DFT results

According to SevenNet-0 (machine-learned potential), the (010) surface of AlInCu2O4 in C2/m (7.6-Å-thick slab) has a surface energy of 0.69 J/m2.
At the r²SCAN+D4 level, a freestanding sheet of GaInSe2 in P-3m1 (1-layer slab) (remark: doubtful) shows an electron affinity of 4.28 eV.
According to PBEsol, the (100) surface of BSbO4 in I-4 (9.6-Å-thick slab) has an ionization energy of 6.60 eV.
According to PBEsol, the (010) surface of AlGa2P2As in Cm (7.8-Å-thick slab) has an electron affinity of 4.27 eV.
At the EAM (force field) level, AuAg6 in R-3 (remark: without LO-TO splitting) shows a top optical phonon of 164 cm-1.
According to PBEsol, the neutral hydrogen interstitial in Zr7Sr2O16 in R-3 (25 atoms/cell) has a largest shift of a host atom of 0.231 Å.
At the HSE06 level, the (110) surface of potassium hydride in Fm-3m (7.9-Å-thick slab) shows an ionization energy of 4.11 eV.
At the revPBE+D3(BJ) level, the (10-10) surface of Li2HCl in R-3m (6.7-Å-thick slab) shows a calculated smallest direct gap of 3.055 eV.
At the PBEsol level, the (010) surface of ZrHfSr2N4 in C2/m (5.0-Å-thick slab) shows a surface energy of 2.00 J/m2.
At the r2SCAN level, the (11-20) surface of FeCo in P-6m2 (6.2-Å-thick slab) (remark: doubtful: it includes the strain energy of another functional's geometry) shows a surface energy of 1.95 J/m2.
At the r2SCAN level, FeCoB2 in I-4m2 (remark: doubtful: it includes the strain energy of another functional's geometry) shows an energy of formation of -0.27 eV/atom.
According to r2SCAN, substitutional phosphorus on the sulfur site in Na2BaS2 in P-3m1 (1 out of 12) has a substitution energy of 3.62 eV.
At the PBE0 level, substitutional fluorine on the oxygen site (site 1 of 10) in VTa3O10 in Pm (10% F doping) shows a calculated gap between filled and empty levels of 2.083 eV, a net spin moment of the cell of 0.999 μB and a largest spin moment on one atom of 1.014 μB.
At the PBE0@PBE level, the (100) surface of SnCdTl2Te4 in I-42m (13.0-Å-thick slab) shows a calculated smallest direct gap of 1.975 eV.
At the LDA level, substitutional indium on the silver site in AgCaGe in P-62m (11.1% In doping) shows a density of states within about 0.4 eV of the Fermi level of 0.486 states/eV per atom.
According to PBE, a neutral vacancy on the gallium sublattice in AlGaO3 in R32 (40 atoms/cell) has a mean outward shift of the defect site's first shell of neighbours of 0.150 Å and a largest shift of a host atom of 0.363 Å.
According to PET-OMAD-S (machine-learned potential), the (11-20) surface of CaTlScN2 in R3m (3.4 Å film) has a surface energy of 1.12 J/m2.
At the PBE level, substitutional tin on the niobium site in rock-salt niobium carbide (6.25% Sn doping) shows a density of states within about 0.4 eV of the Fermi level of 0.378 states/eV per atom.
According to PBE, substitutional niobium on the titanium site (site 2 of 3) in TiSiC2 in P3m1 (1 out of 9) (remark: doubtful: the moment doesn't fit the electron count, so bands are partly filled on this k-mesh) has a calculated widest gap near the Fermi level of 0.499 eV and a calculated gap between filled and empty levels of 0.000 eV.
At the PBEsol level, the (010) surface of SnGeO4 in Cmmm (9.8-Å-thick slab) shows a calculated band gap of 0.94 eV.
At the PET-OMat-S (machine-learned potential) level, the (11-20) surface of WHfN2 in P-6m2 (7.3-Å-thick slab) shows a surface energy of 1.99 J/m2.
At the LDA level, substitutional bismuth on the germanium site (4-fold site) in Ge3Si3N8 in Imm2 (1 out of 6) (remark: doubtful) shows a net spin moment of the cell of 0.204 μB and a largest spin moment on one atom of 0.027 μB.
At the rev-vdW-DF2 level, a sheet of NbWS4 in Pm (2 layers) shows a density of states within about 0.2 eV of the Fermi level of 0.468 states/eV per atom.
At the LDA level, Sn3Si3Ge10 in Imm2 (remark: doubtful: it includes the strain energy of another functional's geometry) shows an energy of mixing from Sn3Ge5 and Si3Ge5 in the Amm2 structure of 14.31 meV/atom.
At the PBEsol level, a thin (110)-oriented layer of scandium monosulfide (about 9 Å thick, with lanthanum in place of the outermost scandium) shows a density of states within about 0.2 eV of the Fermi level of 0.733 states/eV per atom.
At the PBE level, a neutral vacancy on the lithium sublattice in lithium thiogallate in R3m (28 atoms/cell) shows a calculated widest gap near the Fermi level of 0.398 eV and a calculated gap between filled and empty levels of 0.000 eV. In experiments on undoped LiGaS2 (orthorhombic Pna21), the band gap is 4.15 eV (single crystal, optical absorption).
According to PBEsol, a neutral vacancy on the chlorine sublattice (7-fold site) in KCsCl2 in P21/m (32 atoms/cell) has a net spin moment of the cell of 0.967 μB and a largest spin moment on one atom of 0.017 μB.
At the SevenNet-0 (machine-learned potential) level, the (0001) surface of Cu2HfP2 in P-3m1 (6.1 Å film) shows a surface energy of 0.57 J/m2.
According to LDA, a neutral indium-on-antimony antisite defect in AlInPSb in Pmm2 (32 atoms per supercell, pure elements as reference) (remark: doubtful: it includes the strain energy of another functional's geometry) has a defect formation energy of 1.56 eV.
At the MACE-MPA-0 (machine-learned potential) level, substitutional titanium on the yttrium site in ScYF6 in Fm-3m (1 out of 4) shows a substitution energy of 3.31 eV.
According to LDA, the (100) surface of HZO in Pmmn (5.3-Å-thick slab) has an ionization energy of 4.87 eV.
At the rSCAN level, N substituting for O (site 3 of 5) in Ba2SrTi3O9 in Amm2 (5.56% N) (remark: doubtful) shows a calculated widest gap near the Fermi level of 1.124 eV.